With r2SCAN, we obtain for C2PV3 (P6_3/mmc, no. 194) an E_f of -0.66 eV per atom.
Calculations on the (001) N5Zr6 surface (I4/mmm, no. 139) with r2SCAN yield a surface energy γ of 1.55 J/m^2.
With Boltzmann equation in r²SCAN+U, we obtain for AgAuBa10O24V6 (P-3, no. 147) (temperature: 300) an average κ_lat (r2SCAN+U, 300 K) of 0.67 W/(m·K), a smallest principal value of the lattice thermal conductivity tensor at room temperature from the Boltzmann transport equation with r²SCAN+U of 0.61 W/(m·K), a κ_L,max/κ_L,min at room temperature from the r²SCAN+U phonon BTE of 1.30, a mean phonon Γ/ω at room temperature (r2SCAN+U BTE) of 6.55 % and a coherence fraction κ_C/κ_L at room temperature (r2SCAN+U, BTE) of 45.82 %.
Calculations on CdMgS2 (Pmc2_1, no. 26) with ensemble Monte Carlo (on r²SCAN's valleys corrected by HSE06) yield a drop in electron drift velocity from its peak to its value at twice the peak field of 32 %, an electron v_d,max of 1.82 10⁷ cm/s, a field required for 90% of maximum electron velocity of 90 kV/cm, a longitudinal electron mobility (∥ E, Monte Carlo) of 290 cm2/V·s, a threshold field E_th for peak electron velocity of 120 kV/cm and an average electron energy at 100 kV/cm of 0.252 eV.
Calculations on eulytine (bismuth orthosilicate) with r²SCAN+rVV10 yield an E_f of -2.23 eV per atom.
With perturbation theory (r²SCAN), we obtain for CuTeSeBr (P21/c) (temperature: 600, bands: hse06, carriers: holes, doping: 19) a high-frequency dielectric constant used as input to AMSET of 8.3.
With HSE06, we obtain for Cs3KO4Sn (P-1, no. 2) a computed bandgap energy of 3.75 eV.
With G0W0 from r²SCAN (with r²SCAN's spin-orbit coupling added), we obtain for AsB2P (P-4m2, no. 115) a smallest direct bandgap in single-shot GW (G₀W₀) with spin–orbit effects of 2.15 eV and a computed minimum direct gap minus fundamental gap from G0W0 with spin-orbit coupling of 0.17 eV.
With r2SCAN, we obtain for Ca6N14Ta7 (R-3, no. 148) a magnetic moment per atom of 0.00 μ_B/atom.
With r2SCAN, we obtain for TiAl4 (I4/m) (no spin) a density of 3.26 g/cc, a cohesive energy of 4.04 eV per atom and a DOS at the Fermi level of 0.649 per eV per atom.
Calculations on the (01-2) surface of Y2Sc2Te3Se2S2 (P-1) with r2SCAN yield a surface energy γ of 0.34 J/m^2.
Calculations on Be3TeSe2 (P31) with DD-RSH-CAM with spin-orbit coupling yield a computed bandgap energy of 3.11 eV.
Calculations on Mn2O6Ti (P-31m, no. 162) with r2SCAN yield a mean atomic volume of 11.4 Å³/atom.
Calculations on CdMgO6Sn2 (R3, no. 146) with HSE06 yield a computed minimum direct band gap of 3.63 eV, a density of 6.48 g/cc and an energy relative to the most stable decomposition products of 27 meV/atom.
With r2SCAN, we obtain for AlBr3Cl2SeTeY2 (C2/c, no. 15) a mean atomic volume of 34.2 Å³/atom.
Calculations on CdGaAsS (Pmn21) with r²SCAN+rVV10 yield a density of 5.08 g/cc, an energy relative to the most stable decomposition products of 11 meV/atom and a cohesive energy of 3.23 eV per atom.
With PBEsol, we obtain for Co3Ge2Mn2PV (Amm2, no. 38) a smallest principal value of the phonon-limited resistivity tensor at room temperature of 90.19 uOhm cm, a mean current spin polarization ⟨P⟩ (e-ph scattering only) of 56 %, a magnitude of the average transport spin polarization (electron–phonon scattering only) of 56 % and a maximum spin polarization of the phonon-limited current over all directions of 80 %.
Calculations on CuO5Pd4 (P4_2/m, no. 84) with r²SCAN+U yield a modulus of rigidity of 38 GPa and an E of 106 GPa.
Calculations on C3Ta4 (C2/m, no. 12) with r2SCAN yield a magnetic moment per atom of 0.00 μ_B/atom.
Calculations on FeLa2O6Rh (P2_1/c, no. 14) with r2SCAN yield a modulus of rigidity of 69 GPa and an E of 183 GPa.
With HSE06, we obtain for arsenic(V) oxide (Pnma, no. 62) a mean atomic volume of 11.5 Å³/atom. Experimentally, As2O5 (P212121) has a volume of 12.07 Å³/atom (diffraction).
Calculations on hafnium monoboride (Cmcm, no. 63) with linear response in r²SCAN yield an electron-phonon mass enhancement parameter λ at the r2SCAN level of 0.36.
Calculations on LiN4TiVZn (Pc, no. 7) (gap: HSE06, wavelength: 248, period: 100, width: 30, height: 135) with Meep, on r²SCAN with the gap of HSE06 yield an extinction ratio of the wire grid at 248 nm of 48.6 dB and an optical transmission through the wire-grid polarizer (WGP) at 248 nm of 45 %.
Calculations on LiGa3SnP4 (P3m1) (temperature: 300) with Boltzmann equation in PET-MAD, on a structure that the potential relaxed and DFT didn't yield a wave-like tunneling fraction of κ_L at room temperature from the Boltzmann transport equation with a machine learning potential of 1.19 %, a relative weight of the four-phonon channel in the scattering of phonons that carry heat, from MLIP-based Boltzmann transport at room temperature of 8.5 %, a phonon mean-free-path at a normalised accumulated thermal conductivity of 0.5 at room temperature (Peierls–Boltzmann equation, ML interatomic potential) of 83.0 nm, a κ_ph(300 K) along a from Boltzmann transport with a machine-learned force field of 17.97 W/(m·K), a lattice thermal conductivity along the b axis at room temperature from the Boltzmann transport equation with a machine-learning potential of 17.97 W/(m·K) and a phonon thermal conductivity along the c axis at room temperature from the BTE with an ML potential of 2.96 W/(m·K).